Simulation summary

[r2SCAN+rVV10, quasi-harmonic to first order] ordered K2Te0.5Se0.5 in P4/mmm: mean linear thermal expansion at 300 K by r2SCAN = 25.2 10⁻⁶/K, mean Grüneisen parameter at 300 K by r2SCAN = 1.24, thermal pressure coefficient at 300 K by r2SCAN = 1.23 MPa/K
[DFT-r2SCAN] Sn2Ta7NaC6 in R3m: volume = 13.8 Å³/atom
[DFT-r2SCAN] Bi3YO6 in Ia-3: shear modulus = 15 GPa, Young's modulus = 45 GPa
[DFT-r2SCAN] Zr2Lu2CsN5 in R-3m: bulk modulus = 148 GPa
[DFT-HSE06] Cs2MgBr2Cl2 in I4/mmm: calculated band gap = 5.48 eV
[r2SCAN+rVV10] Mg3N6Te2 in C2/m, (021) surface plane: surface energy = 1.48 J/m2
[r2SCAN+rVV10] ordered GaSb0.5P0.5 in I-42d: net magnetic moment = 0.00 μB/atom
[r2SCANh] Sn4HgCa23O32 in Cmmm: formation energy = -2.88 eV/atom
[DFT-r2SCAN] D022 Al3V: bulk modulus = 132 GPa
[DFT-r2SCAN] PtNiP6 in C2/m: shear modulus = 85 GPa, Young's modulus = 208 GPa
[DFT-r2SCAN] ThCr2Si2-type Co2LaSi2: formation energy = -0.65 eV/atom
[DFT-r2SCAN] ZnTi4N2 in Cmcm: shear modulus = 124 GPa, Young's modulus = 307 GPa
[r2SCAN, quasi-harmonic to first order] AuNb2TaC2S in R3m: thermal expansion along c at 300 K by r2SCAN = 5.9 10⁻⁶/K
[DFT-r2SCAN] Be4Ni5Te in P4/nmm (remark: the magnetic order is undecided): net magnetic moment = 0.02 μB/atom
[r2SCAN+rVV10] Pb5TlCs6Br18 in P-1: bulk modulus = 18 GPa
[r2SCAN+rVV10] HgBaS2 in Pmc21, (121) surface plane: surface energy = 0.57 J/m2
[r2SCAN+U] ScMnSm2O6 in P-1: density = 6.76 g/cm³
[DFT-r2SCAN] ordered Zr0.2Ti0.8N in I4/m: shear modulus = 178 GPa, Young's modulus = 442 GPa
[DFT-r2SCAN] beta-Pd3Nb, (021) surface plane: work function = 4.56 eV
[r2SCAN+rVV10] ScTe2 in Immm: energy of the cheapest swap of two unlike atoms = 1.86 eV
[DFT-r2SCAN] LaReBeB3 in Cmmm: net magnetic moment = 0.00 μB/atom
[r2SCAN+U+rVV10] CoNi2AgO6 in C2/m: shear modulus = 40 GPa, Young's modulus = 106 GPa
[RPBE] Ga2PtZr in Cmcm, (010) surface plane: adsorption energy of CO by RPBE = -0.64 eV, adsorption energy of C by RPBE = 2.16 eV, adsorption energy of C less that of CO by RPBE = 2.80 eV
[r2SCAN+rVV10] Tl2CS3 in C2/c, (11-2) surface plane: surface energy = 0.30 J/m2
[DFT-r2SCAN] AlZr in R-3m: formation energy = -0.54 eV/atom; vs observed: AlZr (Cmcm): formation enthalpy -106 kJ/mol (Knudsen effusion)
[r2SCAN+rVV10] GdBi31O16Se32 in P1: volume = 24.2 Å³/atom
[DFT-r2SCAN] orthorhombic FeGdO3: formation energy = -2.76 eV/atom; vs observed: formation enthalpy -1370 kJ/mol (compiled experimental thermochemistry)
[DFT-r2SCAN] Sc7Ta8N16 in P-3m1, (0001) surface: surface energy = 2.51 J/m2
[DFT-r2SCAN] YNi4P4 in P4/mmm, (103) surface, no spin: work function = 4.41 eV
[DFT-HSE06] InNdSbN in P63mc: formation energy = -0.68 eV/atom
[DFT-r2SCAN] Ta7GdO19 in P-6c2 (remark: the magnetic order is undecided): largest atomic moment = 6.90 μB, magnetisation = 0.24 T, lead of parallel spins over the best other order = 0.0 meV per magnetic atom
[DFT-HSE06] MgNaKGeO4 in I-4: net magnetic moment = 0.00 μB/atom